Simulation summary

With DFT-r2SCAN, we obtain for CuVO3 (C2/c) a net moment of 0.00 μB/atom.
Calculations on PbIn2O5 (Cmcm) with DFT-r2SCAN yield a density of 7.17 g/cm³, an energy above competing phases of 43 meV/atom and a cohesive energy of 4.18 eV/atom.
With DFT-r2SCAN, we obtain for GdCd3 (P6_3/mmc) a bulk modulus of 61 GPa.
Calculations on Zr6Cu7Zn16 (Fm-3m) with DFT-r2SCAN yield an energy of the cheapest swap of two unlike atoms of 0.11 eV.
Calculations on ZrW2O8 (P-3m1) with G0W0 with spin-orbit coupling yield a computed band gap of 5.64 eV. As measured, ZrW2O8 (P213) has an optical gap of 4.0 eV (at an unstated temperature).
Calculations on the Ba3Ti3O6(BO3)2 (10-10) surface (P-62m) with DFT-r2SCAN yield a surface energy of 1.00 J/m2.
Calculations on LaCu3Ni4O12 (Im-3) (face: (1 1 0)) with the study of a magnetic slab (r²SCAN) yield a computed gap in one spin of a magnetic metal's face of 0.29 eV.
Calculations on the (010) surface of CaMg12Zn23O36 (Cm) with DFT-r2SCAN yield a surface energy of 1.22 J/m2.
Calculations on Rb2LiTbCl6 (Fm-3m) with a search for hops corrected in HSE06 (with a learned potential, which alone relaxed some or all structures) (remark: here with no correction for the supercell's size) yield a migration barrier for Cl by vacancies along the easiest path, by HSE06 of 0.559 eV.
Calculations on Y2TiN (Immm) (non-spin-polarized) with DFT-r2SCAN yield an energy of formation of -0.94 eV/atom.
Calculations on GdIrGe (Pnma) with DFT-r2SCAN yield a density of 12.27 g/cm³, an energy above competing phases of -22 meV/atom, a cohesive energy of 5.94 eV/atom and a states at Fermi level of 0.39 per eV per atom.
Calculations on Sc3PdCu8 (R-3m) with DFT-r2SCAN yield a net moment of 0.00 μB/atom.